First-principles data

Ga4GeSb2Te (space group I-42m, tetragonal) | HSE06 | calculated smallest valence-to-conduction band separation at the same k-point 0.91 eV | calculated fundamental gap including spin–orbit effects 0.69 eV
TaSb3O8 (space group Pc, monoclinic) | HSE06 | calculated smallest valence-to-conduction band separation at the same k-point 3.86 eV | calculated fundamental gap including spin–orbit effects 3.50 eV
Mo3Zn2O8 (space group P6_3mc, hexagonal) | HSE06 | calculated smallest valence-to-conduction band separation at the same k-point 2.92 eV | calculated fundamental gap including spin–orbit effects 2.92 eV; vs experiment: smallest direct gap 1.9 eV (single crystal, photoelectrochemical photocurrent spectrum), band gap 1.75 eV (polar hexagonal A2Mo3O8 (kamiokite type), single crystal, optical transmittance)
Ca3GeSi2O9 (space group P-1, triclinic) | HSE06 | calculated smallest valence-to-conduction band separation at the same k-point 6.41 eV | mass per unit volume 3.17 g/cm³ | formation energy with respect to competing phases 6 meV atom⁻¹
perovskite YGaO3 (space group Pnma) | HSE06 | calculated smallest valence-to-conduction band separation at the same k-point 5.83 eV | mass per unit volume 6.27 g/cm³ | formation energy with respect to competing phases 45 meV atom⁻¹
Mg2GeSiN4 (space group Pc, monoclinic) | HSE06 | calculated smallest valence-to-conduction band separation at the same k-point 5.11 eV | calculated fundamental gap including spin–orbit effects 4.91 eV | mass per unit volume 3.83 g/cm³ | formation energy with respect to competing phases 3 meV atom⁻¹
AuSiP (space group R3m, rhombohedral) | HSE06 | calculated smallest valence-to-conduction band separation at the same k-point 1.58 eV
stannite CdAg2GeSe4 | HSE06 | calculated smallest valence-to-conduction band separation at the same k-point 0.88 eV | calculated fundamental gap including spin–orbit effects 0.78 eV
CuTb2Ge4O12 (space group P-1, triclinic) | HSE06 (remark: 4f levels left out) | calculated smallest valence-to-conduction band separation at the same k-point 4.49 eV | calculated fundamental gap including spin–orbit effects 4.42 eV
ordered In0.75Ga0.25P (space group P-43m, cubic) | HSE06 | calculated smallest valence-to-conduction band separation at the same k-point 1.64 eV; vs experiment: In0.75Ga0.25P (P63mc): band gap 1.6 eV (nanostructure, 10 K, photoluminescence assigned to band-to-band emission)
BiHoS3 (space group Pnma, orthorhombic) | HSE06 (remark: 4f levels left out) | calculated smallest valence-to-conduction band separation at the same k-point 2.37 eV
Zn2CdO3 (space group Cc, monoclinic) | HSE06 | calculated smallest valence-to-conduction band separation at the same k-point 1.72 eV
La3ScO6 (space group Ia-3) | HSE06 | calculated smallest valence-to-conduction band separation at the same k-point 4.17 eV
PtAgO2 (space group P2/m, monoclinic) | HSE06 | calculated smallest valence-to-conduction band separation at the same k-point 2.10 eV
Na2Mg3SnS6 (space group C2/m) | HSE06 | calculated smallest valence-to-conduction band separation at the same k-point 2.64 eV | mass per unit volume 3.11 g/cm³
LiNdSe2O8 (space group P-1, triclinic) | HSE06 (remark: 4f levels left out) | calculated smallest valence-to-conduction band separation at the same k-point 5.81 eV
stannite SnBeCu2S4 | r2SCAN | calculated smallest valence-to-conduction band separation at the same k-point 0.34 eV
CuSr2O2Br (space group R-3m, rhombohedral) | HSE06 | calculated smallest valence-to-conduction band separation at the same k-point 4.23 eV | calculated fundamental gap including spin–orbit effects 4.15 eV
Tl3AsO4 (space group P6_3, hexagonal) | HSE06 | calculated smallest valence-to-conduction band separation at the same k-point 3.75 eV | calculated fundamental gap including spin–orbit effects 3.47 eV | mass per unit volume 6.56 g/cm³ | formation energy with respect to competing phases -108 meV atom⁻¹
Ta2ZnBa3O9 (space group P-3m1, trigonal) | HSE06 | calculated smallest valence-to-conduction band separation at the same k-point 5.17 eV
beta-Y2Si2O7 | r2SCAN0 | calculated smallest valence-to-conduction band separation at the same k-point 7.70 eV | mass per unit volume 4.06 g/cm³ | formation energy with respect to competing phases -25 meV atom⁻¹; vs experiment: density 4.05 g/cm³ (keiviite, monoclinic, thortveitite group)
spinel Sc2CdSe4 | HSE06 | calculated smallest valence-to-conduction band separation at the same k-point 1.35 eV
ZnSr2Ge2O7 (space group P-42_1m, tetragonal) | HSE06 | calculated smallest valence-to-conduction band separation at the same k-point 4.99 eV | calculated fundamental gap including spin–orbit effects 4.98 eV; vs experiment: band gap 4.31 eV (powder, 295 K, diffuse reflectance)
NbYN2 (space group P6_3/mmc, hexagonal) | HSE06 | calculated smallest valence-to-conduction band separation at the same k-point 0.76 eV | calculated fundamental gap including spin–orbit effects 0.35 eV
hexagonal InDyO3 | r2SCAN (remark: 4f levels left out) | calculated smallest valence-to-conduction band separation at the same k-point 2.76 eV
melilite-type Be2La2GeO7 | HSE06 | calculated smallest valence-to-conduction band separation at the same k-point 5.95 eV | calculated fundamental gap including spin–orbit effects 5.94 eV
Ba2GeTe4 (space group P21/m) | HSE06 | calculated smallest valence-to-conduction band separation at the same k-point 1.16 eV | calculated fundamental gap including spin–orbit effects 0.95 eV
CaLi2SiO4 (space group I-42m, tetragonal) | HSE06 | calculated smallest valence-to-conduction band separation at the same k-point 7.70 eV | mass per unit volume 2.95 g/cm³ | formation energy with respect to competing phases -9 meV atom⁻¹
CuGdSrSe3 (space group Pnma, orthorhombic) | HSE06 | calculated smallest valence-to-conduction band separation at the same k-point 1.86 eV
pyrochlore Mn2Gd2O7 | HSE06 | calculated smallest valence-to-conduction band separation at the same k-point 2.48 eV
AlMg2CuSe4 (space group I-42m, tetragonal) | HSE06 | calculated smallest valence-to-conduction band separation at the same k-point 2.72 eV
Hg3ZnTe4 (space group I-42m) | HSE06 | calculated smallest valence-to-conduction band separation at the same k-point 0.47 eV | calculated fundamental gap including spin–orbit effects 0.17 eV